First-principles data

MgBaGe in P4/nmm, tetragonal
functional: DFT (PBEsol)
mean atomic volume: 28 A^3/atom
measured: volume 28.42 Å³/atom (diffraction)

ReWMoS₅Se, ultrathin sheet
functional: DFT (PBEsol)
ΔE_f: -0.7 eV atom⁻¹

CuAu-type PtNi(110) surface, film 9.6 angstroms in thickness
functional: DFT (PBE)
net magnetic moment μ: 0.6 Bohr magnetons per atom

Fe, film with its surfaces parallel to the (001) planes, about 7 Å thick, with cobalt in place of the outermost iron
functional: DFT (PBE)
near-Fermi-level density of states (DOS, window half-width ≈ 0.2 eV): 0.999 states/eV per atom
spin polarization near the Fermi level: -59.33 %
maximum local spin moment: 2.536 Bohr magnetons

Cu₂NiCo in I4̄m2, tetragonal
functional: DFT (PBEsol)
near-Fermi-level density of states (DOS, window half-width ≈ 0.2 eV): 1.245 states/eV per atom
mean Fermi speed: 2.120 10⁵ m/s
spin polarization near the Fermi level: -72.06 %
maximum local spin moment: 1.518 Bohr magnetons

thortveitite-type Cu₂P₂O₇(110) surface, film 5.2 angstroms in thickness
functional: DFT (PBE)
CBM depth below vacuum: 6.7 eV

V₅S₄(110) surface in I4/m, tetragonal, film 18.8 angstroms in thickness
functional: PET-OMat-S (machine-learned potential)
surface energy per unit area: 0.7 J/m²

rock-salt SrSe in Fm-3m
functional: DFT (PBEsol)
lattice parameter a: 6.201 Å
ρ: 4.640 g/cm³
average nearest-neighbor distance: 3.101 Å
shortest interatomic distance: 3.101 Å
measured: a = 6.23 Å (cF8), density 4.54 g/cm³

MnS in R3̄m, rhombohedral
functional: DFT (PBE)
lattice parameter a: 3.641 Å
lattice parameter c: 8.831 Å

icosahedral boron arsenide (B₆As), neutral arsenic-on-boron antisite defect (next to 6 B), 56 atoms/cell
functional: DFT (PBEsol)
mean radial shift ⟨Δr⟩ of the defect's first neighbours (negative if inward): 0.157 Å
maximum host-atom displacement: 0.322 Å

Al₂GaAs₃ in P3m1, trigonal, neutral arsenic-on-gallium antisite defect, 24-atom supercell, elemental reference states
functional: rSCAN
remark: doubtful: it includes the strain energy of another functional's geometry
ΔE_f: 2.4 eV

CsI in Fm-3m, (110) surface, 13.5 Å film
functional: DFT (PBE)
remark: doubtful: it includes the strain energy of another functional's geometry
surface energy per unit area: 0.1 J/m²

HfSF2 in P4/mmm, neutral F vacancy, 32-atom cell
functional: HSE06@PBE
theoretical largest energy gap near the Fermi level: 1.433 eV
theoretical occupied-unoccupied gap: 1.433 eV
total magnetic moment per cell: 1 Bohr magnetons
maximum local spin moment: 0.165 Bohr magnetons

KCd4P3 in R-3m, under -3% of biaxial strain in the (0001) plane
functional: r2SCANh+D4
theoretical largest energy gap near the Fermi level: 0.929 eV
theoretical occupied-unoccupied gap: 0.929 eV

AlK₂F₅ in P4/mmm, tetragonal, mercury substitutional on aluminum, 1 out of 4
functional: DFT (PBEsol)
lattice parameter a: 5.897 Å
lattice parameter c: 3.918 Å
⟨d⟩ from the doped site to its 6 NNs: 2.155 Å
relative variation of the volume per atom: 5.451 %

CdMgO₂ in P4̄m2, tetragonal
functional: DFT (PBEsol)
mixing enthalpy with respect to F4̄3m CdO and F4̄3m MgO: 0.846 meV atom⁻¹

HgCd₂S₂Se in P3m1, trigonal, aluminum substitutional on mercury, 1 out of 4
functional: PET-OMat-S+D3(BJ) (machine-learned potential)
substitution energy: -1.5 eV

SiCO₄, film with its surfaces parallel to the (010) planes, thickness t ≈ 8 Å (ordered-cell indices), Se substitution at the outermost O sites
functional: DFT (PBE)
theoretical direct band gap: 2.449 eV

rocksalt TlBr(001) surface, film 6.8 angstroms in thickness
functional: PBE+rVV10L
remark: doubtful: it includes the strain energy of another functional's geometry
surface energy per unit area: 0.1 J/m²

AlGa₅N₆ in P3m1, trigonal, phosphorus substitutional on nitrogen (site 5 of 6), 1 out of 24
functional: DFT (PBEsol)
lattice parameter a: 3.201 Å
lattice parameter c: 15.62 Å
⟨d⟩ from the doped site to its 4 NNs: 2.184 Å
relative variation of the volume per atom: 3.023 %

rocksalt ZrN(001) surface, film 11.5 angstroms in thickness
functional: optB88-vdW
near-Fermi-level density of states (DOS, window half-width ≈ 0.2 eV): 0.363 states/eV per atom

TaAlO₄ in P2/c, monoclinic
functional: DFT (LDA)
theoretical direct band gap: 3.827 eV

W2MoS4Se2, neutral S vacancy (site 2 of 4) in a sheet, 27-atom cell
functional: HSE06@PBE
remark: doubtful
ionization potential (IP): 6.0 eV

In₂PAs in P4̄m2, tetragonal
functional: HSE06@PBE
theoretical energy gap: 0.8 eV

Fe₂RuScO₆ in R3, rhombohedral, neutral vacant iron site (3-fold site), 40-atom supercell, elemental reference states
functional: DFT (PBE)
remark: doubtful
ΔE_f: 1.7 eV

Ba2CaNSb in P4/mmm
functional: DFT (PBE)
remark: doubtful: the cell and its end members may not have kept one structure
mixing enthalpy with respect to Pm3̄m Ca₃NSb and Pm3̄m Ba₃NSb: 55.68 meV atom⁻¹

akimotoite (MgSiO₃) in R3̄, rhombohedral, (0001) facet, film 9.1 angstroms in thickness
functional: rigid-ion Morse (force field)
surface energy per unit area: 1.5 J/m²

NbTaSe₈ in P422, tetragonal
functional: PET-MAD-S 1.6 (machine-learned potential)
mean atomic volume: 23 A^3/atom

TiV2NbO8 in Pmmm
functional: DFT (PBEsol)
ΔE_f: -2.7 eV atom⁻¹

Pb₅S₄Se(112̄0) surface in R3̄m, rhombohedral, film 6.3 angstroms in thickness
functional: DFT (PBE)
remark: doubtful: it includes the strain energy of another functional's geometry
surface energy per unit area: 0.5 J/m²

GeSb2S2Te2 in R3m, sheet, 1 layer
functional: r2SCAN+rVV10
remark: doubtful
ionization potential (IP): 5.8 eV

WPI in P63mc
functional: PBE+D3(BJ)
B_0: 76 GPa